Computed values

ordered Mg₀.₅Cd₀.₅In₂O₄ (F4̄3m) by r²SCAN -> calculated energy band gap 2.04 eV
Ba₂HFCl₂ (P4̄m2) by DD-r²SCANH -> calculated energy band gap 6.52 eV
Ti₄NiZn (P4/mmm) by HSEsol -> calculated energy band gap 0.00 eV
Sr2Sc2O5 (C2/m) by M06-SX -> calculated energy band gap 5.21 eV
KGeSb (P63mc) by HISS -> calculated energy band gap 1.04 eV
Mg4IrPdIn2 (P-6m2) by r²SCAN+rVV10 -> calculated energy band gap 0.00 eV
BaSiTeO₆ (P6̄c2) by GW (G₀W₀@HSE06) -> calculated energy band gap 6.65 eV
YTi₃ (Cmcm), same cell size and shape as ScTi₃ by HSE06 -> calculated energy band gap 0.00 eV
rock-salt ZrN, uniaxial strain ε = +1.5% along [111] by HSE06 -> calculated energy band gap 0.00 eV [observed: unstrained ZrN (Fm-3m): band gap = 0 eV (a metal, no gap)]
ordered Zn₀.₇₅Cd₀.₂₅S₀.₂₅Se₀.₂₅Te₀.₅ (Cm) by HSE06 -> calculated energy band gap 1.68 eV
CsRb3K2Tl2Te4 (Pm) by PBE0-1/3 -> calculated energy band gap 3.01 eV
3R-WS2 (R3m), +3% shear strain between [1-100] and [11-20] by DD-r²SCANH -> calculated energy band gap 1.55 eV [observed: unstrained WS2 (3R, R3m): optical gap = 2.07 eV]
Hf₂ZrS₄Te₂ (P3m1), at a pressure of 1 GPa by SCAN+rVV10 -> calculated energy band gap 0.00 eV
chalcopyrite CuGaSe₂ by WC (remark: doubtful: the gap is so narrow that the bands may be crossed or inverted) -> calculated energy band gap 0.04 eV [observed: band gap = 1.7 eV (chalcopyrite, 298 K)]
HfZr₄Cu (P4/mmm) by HSE06 -> calculated energy band gap 0.00 eV
Cd₄ZnGa (P4/mmm) by HSE06 -> calculated energy band gap 0.00 eV
In5P3Sb2 (R3m) by HISS -> calculated energy band gap 0.15 eV
ilmenite-type ZnGeO₃ by LDA+U -> calculated energy band gap 2.64 eV
Ru₄Zn₃NiP₄ (P4̄3m) by HSEsol -> calculated energy band gap 0.00 eV
ordered In₀.₅Al₀.₂₅Ga₀.₂₅Se (C2), same cell size and shape as In₂AlGaS₄ by sX-LDA -> calculated energy band gap 0.29 eV
Sr₂ThLi₂Te₅ (C2/m) by DD-RSH-CAM -> calculated energy band gap 1.62 eV
BaCa₂P₂ (P3̄m1) by SCAN -> calculated energy band gap 1.81 eV
Na₂CdHfSe₂Te₂ (Fmm2) by r²SCAN -> calculated energy band gap 1.19 eV
Zr₂PtSi₂ (Immm) by HSE06 -> calculated energy band gap 0.00 eV
BiMoN₃ (Cmcm) by DD-r²SCANH -> calculated energy band gap 0.89 eV
CdGaAlSSe₃ (P1), +1% (001) biaxial strain by WC -> calculated energy band gap 1.80 eV
ZrAgInAl (Pmmm) by HSE06 -> calculated energy band gap 0.00 eV
Pb3Zn2Se5 (R3m) by optB88-vdW+U -> calculated energy band gap 0.82 eV
BSb (P4₂/mnm) by HISS -> calculated energy band gap 1.26 eV
Be3CdZn2S6 (P3m1) by GGA-PBEsol -> calculated energy band gap 1.92 eV
Sc2GeSb (R-3m) by HSE06 -> calculated energy band gap 0.00 eV
ScInAl₂O₆ (P3̄m1) by LDA (VWN) -> calculated energy band gap 2.96 eV